1. spinel Co2SiO4, (001) biaxial strain, ε = -3%: SevenNet-l3i5 (machine-learned potential) volume 10 Å³ per atom; vs experiment: unstrained Co2SiO4 (Pnma): volume 10.56 Å³/atom (300 K, diffraction)
2. ordered In0.5Al0.5P0.5Sb0.5 (space group No. 160): GGA-PBEsol volume 27 Å³ per atom
3. α-MoSi2 (space group No. 139), +0.8% uniaxial strain parallel to [110]: GGA-PBEsol volume 13 Å³ per atom; vs experiment: unstrained MoSi2 (I4/mmm): volume 13.42 Å³/atom (diffraction)
4. In2Ga3NAs4 (space group No. 160): PET-OMAD-S (machine-learned potential) volume 23 Å³ per atom